Calculated properties

| crystal | space group | system | method | remark | result | lab value |
|---|---|---|---|---|---|---|
| MgLaCuAu intermetallic | R3m, no. 160 | with the lattice vectors of MgLaPtAu | DFT (r2SCAN) | - | resistivity times mean free path, ρλ (in the basal plane) 9.964 10⁻¹⁶ Ω m²; resistivity times mean free path, ρλ (along c) 23.62 10⁻¹⁶ Ω m² | - |
| WTaAl2 | Cmmm | - | r2SCAN+rVV10 | - | density of states within about 0.2 eV of the Fermi level 0.566 states/eV per atom; mean Fermi velocity 5.790 10⁵ m/s | - |
| Ta3V2W intermetallic | Cmmm, no. 65 | - | DFT (r2SCAN) | - | lowest optical phonon at the zone centre (negative if imaginary) 105.7 cm⁻¹ | - |
| ordered HgSe0.25Te0.75 | Amm2, no. 38 | - | PET-OMAD-S (machine-learned potential) | - | volume 33 Å³ per atom | - |
| InAsSSe3 | P1, no. 1 | - | optB88-vdW | - | mean electron mass 0.77 electron masses | - |
| ordered Sr0.5Ca0.5Mn2Ge2 | Cmmm, no. 65 | - | DFT (PBEsol) | - | net moment 0.8 μB per atom | - |
| strontium copper oxide SrCu2O2 | I41/amd, no. 141 | +2% axial strain in the [001] direction | hybrid DFT (HSE06) | - | calculated band gap 3.1 eV | unstrained SrCu2O2 (I41/amd): band gap = 3.3 eV |
| W2Cr3Fe | Amm2 | on the lattice of W2Cr3Mo | DFT-LDA | - | net moment 0.3 μB per atom | - |
| lead sulfide PbS2 | R-3m, no. 166 | - | rVV10 | - | lowest optical phonon at the zone centre (negative if imaginary) -40.56 cm⁻¹ | - |
| ZnAsSe2S | P-1, no. 2 | - | r2SCAN+D4 | doubtful | mean electron mass 0.20 electron masses | - |
| Ca2Au3Ga intermetallic | Cm, no. 8 | - | PBEsol+D3(BJ) | - | density of states within about 0.2 eV of the Fermi level 0.538 states/eV per atom | - |
| HfMnGa intermetallic | I4mm, no. 107 | - | PET-OMat-S (machine-learned potential) | without LO-TO splitting | top optical phonon 239 cm⁻¹ | - |
| yttrium gallium nitride Y3GaN | Pm-3m, no. 221 | - | DFT (r2SCAN) | - | volume 21 Å³ per atom | - |
| barium magnesium bismuth fluoride BaMgBiF | P4/nmm, no. 129 | (001) plane strained biaxially by -1% | DFT (r2SCAN) | - | lowest optical phonon at the zone centre (negative if imaginary) 59.05 cm⁻¹; mean electronic relative permittivity 7.106; long-wavelength refractive index (mean over directions) 2.666 | - |
| stannite-type Cu2ZnSnSe4 | - | -2.4% axial strain in the [110] direction | PET-OMAD-S (machine-learned potential) | - | lowest optical phonon at the zone centre (negative if imaginary) 57.73 cm⁻¹ | - |
| Sn2HfGeAs4 | Cm, no. 8 | - | r2SCAN+D3(BJ) | - | energy of formation 0.0 eV per atom | - |